## AlSbO3 in R-3
HSE06 results
calculated min. direct gap: 4.94 eV

## samarium palladium oxide Sm2PdO4 in Cmce, No. 64
HSE06 results
remark: 4f levels left out
calculated min. direct gap: 1.78 eV

## terbium chromium selenide TbCrSe3 in Pnma, No. 62
HSE06 results
remark: 4f levels left out
calculated min. direct gap: 0.76 eV

## C in Fd-3m
HSE06 results
calculated min. direct gap: 7.01 eV
experiment: smallest direct gap = 7.3 eV (ultraviolet reflectance with Kramers-Kronig analysis)

## ZnAlON in Pca21, No. 29
HSE06 results
calculated min. direct gap: 3.67 eV

## γ-eucryptite (LiAlSiO4)
HSE06 results
calculated min. direct gap: 7.10 eV

## Ge3As2Se6 in R-3m, No. 166
HSE06 results
calculated min. direct gap: 0.59 eV

## cesium thallium selenide CsTlSe2 in C2/c, No. 15
r2SCAN results
calculated min. direct gap: 1.74 eV

## Sr3Cu2Sc2O5S2 in I4/mmm, No. 139
HSE06 results
calculated min. direct gap: 3.10 eV
experiment: band gap = 3.14 eV (undoped)

## ordered MgGeSb0.5P1.5 in C2, No. 5
HSE06 results
calculated min. direct gap: 1.62 eV

## C54 RuAl2
HSE06 results
calculated min. direct gap: 1.71 eV

## magnesium platinum oxide Mg2Pt3O8 in P63mc, No. 186
r2SCANh results
calculated min. direct gap: 2.54 eV
crystallographic density D_x: 8.64 g/cm³
E_hull (compound itself excluded from the hull): 25 meV per atom

## Cu2HgSnTe2Se2 in C2, No. 5
HSE06 results
calculated min. direct gap: 0.36 eV
calculated E_gap with SO coupling: 0.23 eV

## BaSi2O2N2 in Pbcn, No. 60
HSE06 results
calculated min. direct gap: 4.44 eV

## Sr-Ca-Sn compound SrCaSn in Pnma, No. 62
HSE06 results
calculated min. direct gap: 0.67 eV
calculated E_gap with SO coupling: 0.63 eV

## yttrium(III) sulfide in C2/m, No. 12
r2SCAN results
calculated min. direct gap: 2.35 eV
experiment: Y2S3 (monoclinic, P21/m): band gap = 2.58 eV

## sodium magnesium arsenide NaMg4As3 in R-3m, No. 166
r2SCAN results
calculated min. direct gap: 1.47 eV

## calcium titanium oxide CaTi3O7 in Pnma, No. 62
r2SCAN+U results
calculated min. direct gap: 3.56 eV

## bismuth tin telluride Bi4SnTe7 in P-3m1, No. 164
HSE06 results
calculated min. direct gap: 0.81 eV

## hexagonal InGaO3
HSE06 results
calculated min. direct gap: 3.58 eV
experiment: InGaO3 (β-Ga2O3 type, C2/m): band gap = 3.3 eV (approximate)

## potassium magnesium bromide KMgBr3 in Pnma, No. 62
HSE06 results
calculated min. direct gap: 5.13 eV
calculated E_gap with SO coupling: 5.02 eV

## Ag2GaBS4 in I-4
HSE06 results
calculated min. direct gap: 2.95 eV

## Li2SO4·H2O in P21, No. 4
HSE06 results
calculated min. direct gap: 7.84 eV

## hexagonal lanthana in P-3m1, No. 164
HSE06 results
calculated min. direct gap: 5.42 eV
calculated E_gap with SO coupling: 5.27 eV
experiment: band gap = 6.0 eV (approximate); La2O3 (C-form, Ia-3): optical gap = 5.6 eV (film, onset of strong absorption, UV absorption edge)